Simulation summary

formula & space group & system & method & remark & result & measured \\
\hline
S$_{3}$W & P2$_{1}$/c & - & DFT-PBEsol & - & density 4.831 g/cm³; mean distance to the nearest neighbour 2.196 Å; lattice constant a 5.793 Å; lattice constant b 5.792 Å; lattice constant c 11.47 Å; β of the conventional cell 90.08 ° & - \\
CdO$_{4}$Sn$_{3}$ & P4mm & - & rev-vdW-DF2 & - & density 6.128 g/cm³; mean distance to the nearest neighbour 2.230 Å; lattice constant a 3.920 Å; lattice constant c 9.392 Å; mean distance from the Cd site to its 4 nearest neighbours 2.206 Å & - \\
spinel N$_{4}$Si$_{3}$ & - & under 15 GPa & DFT-r2SCAN & - & density 4.209 g/cm³; mean distance to the nearest neighbour 1.776 Å; shortest distance from Si to another atom 1.745 Å & N4Si3 (γ (cubic spinel), Fd-3m) at ambient pressure: density = 4.012 g/cm³ (polycrystal) \\
Hg$_{2}$Mg$_{3}$S$_{4}$Se & R3m & - & DFT-PBEsol & - & density 4.638 g/cm³; mean distance to the nearest neighbour 2.493 Å; lattice constant a 4.116 Å; lattice constant c 49.87 Å; mean distance from the Mg site to its 4 nearest neighbours 2.481 Å & - \\
GeNiPdSi & Pmn2$_{1}$ & - & DFT-PBEsol & - & density 7.937 g/cm³; mean distance to the nearest neighbour 2.363 Å; lattice constant a 3.449 Å; lattice constant b 5.453 Å; lattice constant c 5.914 Å; mean distance from the Pd site to its 10 nearest neighbours 2.612 Å & - \\
NaAlO2 & Fd-3m & - & DFT-PBE & - & density 2.108 g/cm³; mean distance to the nearest neighbour 2.134 Å; lattice constant a 8.023 Å; mean distance from the Na site to its 20 nearest neighbours 3.385 Å & NaAlO2 (β, Pna21): density = 2.693 g/cm³ \\
O$_{6}$PbSrTi$_{2}$ & P4/mmm & - & DFT-PBE & - & density 6.530 g/cm³; mean distance to the nearest neighbour 2.136 Å; lattice constant a 3.954 Å; lattice constant c 7.915 Å; mean distance from the Ti site to its 6 nearest neighbours 1.978 Å & - \\
VMnC & I-4m2 & - & DFT-PBEsol & - & density 6.547 g/cm³; mean distance to the nearest neighbour 1.913 Å; lattice constant a 3.934 Å; lattice constant c 7.727 Å; mean distance from the V site to its 3 nearest neighbours 1.961 Å & - \\
Co$_{4}$MoNb & F$\bar{4}$3m & (001) in-plane biaxial strain of -2.4% & DFT-PBEsol & - & density 10.13 g/cm³; mean distance to the nearest neighbour 2.401 Å; shortest distance from Nb to its first shell of neighbours 2.678 Å; longest distance from Nb to its first shell of neighbours 2.829 Å; strain normal to the (001) plane 2.531 % & - \\
Rb$_{2}$Te & Fm$\bar{3}$m & - & DFT (LDA) & - & density 3.496 g/cm³; mean distance to the nearest neighbour 3.584 Å; lattice constant a 8.278 Å; mean distance from the Rb site to its 4 nearest neighbours 3.584 Å & a = 8.49 Å (powder); Rb2Te (phase not stated): density = 3.62 g/cm³ (pycnometric) \\
FePd & Pm$\bar{3}$m & - & DFT-PBEsol & not the ground state & density 9.992 g/cm³; mean distance to the nearest neighbour 2.597 Å; lattice constant a 2.999 Å; shortest distance from Pd to another atom 2.597 Å & - \\
GePb$_{2}$Sn & R3m & - & DFT-PBEsol & - & density 7.226 g/cm³; mean distance to the nearest neighbour 2.781 Å; lattice constant a 4.601 Å; lattice constant c 22.78 Å; mean distance from the Pb site to its 4 nearest neighbours 2.829 Å & - \\
AlFeLa$_{2}$O$_{6}$ & Fm$\bar{3}$m & - & DFT-PBEsol & - & density 7.078 g/cm³ & - \\
GaInN$_{2}$ & P3m1 & P3m1 chemical order, 12% hetero-pairs & DFT (LDA) & - & density 6.753 g/cm³; mean distance to the nearest neighbour 2.001 Å; lattice constant a 3.324 Å; lattice constant c 21.85 Å & - \\
NbS$_{7}$SeW$_{3}$ & P3m1 & - & rev-vdW-DF2 & - & density 7.060 g/cm³; mean distance to the nearest neighbour 2.442 Å; lattice constant a 3.223 Å; lattice constant c 24.79 Å; mean distance from the Nb site to its 6 nearest neighbours 2.455 Å & - \\
Al$_{4}$BN$_{6}$Sc & P3m1 & - & DFT-PBEsol & - & density 3.314 g/cm³; mean distance to the nearest neighbour 1.824 Å; lattice constant a 3.094 Å; lattice constant c 14.98 Å; mean distance from the Sc site to its 4 nearest neighbours 2.006 Å & - \\